Calculated properties

CsCoFeO<sub>4</sub> in I-4 by r2SCAN+U → calculated density 3.73 g/cm^3, energy relative to competing phases 68 meV per atom
La2Rh2In in P4/mbm by r2SCAN → cell volume per atom 23.4 Å³ per atom
ScAuSb in F-43m by r2SCAN → E<sub>f</sub> -0.63 eV atom⁻¹
ThIn in P4/mmm by r2SCAN → E<sub>f</sub> -0.34 eV atom⁻¹
Sr<sub>2</sub>MnOsO<sub>6</sub> in P4/mnc by r2SCAN+rVV10 → net magnetization 0.00 μB/atom
Pd<sub>3</sub>Zn<sub>4</sub> in R-3m by r2SCAN → computed VBM–CBM gap 0.00 eV
NaMn3O6 in Cmcm, element: Na by r2SCAN → energy above hull (E<sub>hull</sub>) of the Na-free host framework 79 meV per atom
MnTi2S6 in P-3m1 by r2SCAN+rVV10 (remark: the magnetic order is undecided) → maximum local moment m<sub>max</sub> 3.04 μ_B, volume magnetization μ<sub>0M</sub> 0.21 T, E(lowest non-FM order) − E(FM) 0.0 meV per magnetic atom
BaFeAs2 in P21/m by r2SCAN → E<sub>f</sub> -0.76 eV atom⁻¹
YMgPt<sub>2</sub> in Fm-3m, (110) surface plane by r2SCAN → surface energy per unit area 1.10 J/m2
AlBO3 in C2/m by r2SCAN → cell volume per atom 7.5 Å³ per atom [experiment: AlBO3 (R-3c): volume 7.91 Å³/atom (diffraction)]
ThV<sub>2</sub>O<sub>6</sub> in P4/mmm by r2SCAN → cell volume per atom 12.1 Å³ per atom
LiOH·2H<sub>2</sub>O in P1 by r2SCAN → cell volume per atom 7.1 Å³ per atom
Li2ZnO2 in I-42d by r2SCANh → E<sub>f</sub> -1.78 eV atom⁻¹
ordered PdSe<sub>1.5</sub>S<sub>0.5</sub> in P-3m1 by r2SCAN+rVV10 → E<sub>f</sub> -0.30 eV atom⁻¹
CuGe<sub>2</sub>P<sub>3</sub> in Cc by r2SCAN → modulus of rigidity 59 GPa, Young modulus 146 GPa